Calculated properties

Task: estimate the DFT-HSE06 result for MgCdHgTe₃ (Cm).
Answer: calculated Eg^dir 1.490 eV

Q: What does DFT-HSE06 give for CsRb₂I₃ (P3̄m1)?
A: The calculated Eg^dir is 4.794 eV.

Q: What does DFT-HSE06 give for wurtzite MgTe (applied [112̄0]–[11̄00] shear of +3%)?
A: The calculated Eg^dir is 3.231 eV.
In experiments on unstrained MgTe (β, wurtzite, P63mc), the band gap is 3.49 eV (direct).

Q: What does mBJ give for Be₂Sn₂P₃As (C2) (-2.4% biaxial strain parallel to (001))?
A: The calculated Eg^dir is 1.539 eV.

Task: estimate the BEEF-vdW result for Sn₂TiO₄ (P3̄m1).
Answer: calculated Eg^dir 2.253 eV
As measured, Sn2TiO4 (P42/mbc) has an optical gap of 1.5 eV (roughly, the onset of the photovoltage, at an unstated temperature, by surface photovoltage spectroscopy, on a powder).

Q: What does MVS give for Mg₃Cd₂HgS₆ (P3m1)?
A: The calculated Eg^dir is 2.218 eV.

Task: estimate the DFT-HSE06 result for KNa2AsO4 (I-42m).
Answer: calculated Eg^dir 5.671 eV

Task: estimate the DFT-HSE06 result for CsMgAuS₂ (Cmme).
Answer: calculated Eg^dir 3.041 eV

Q: What does DFT-HSE06 give for LaTaSe4 (Cmc21)?
A: The calculated Eg^dir is 0.578 eV.

Q: What does DFT (LDA) give for CdZn₂S₂Se (P3m1)?
A: The calculated Eg^dir is 0.959 eV.

Q: What does revM06 give for CaZrHf₂O₇ (C2) (+2% biaxial strain parallel to (001))?
A: The calculated Eg^dir is 7.743 eV.

Q: What does DFT-HSE06 give for Na₂YScS₄ (P3̄m1)?
A: The calculated Eg^dir is 3.507 eV.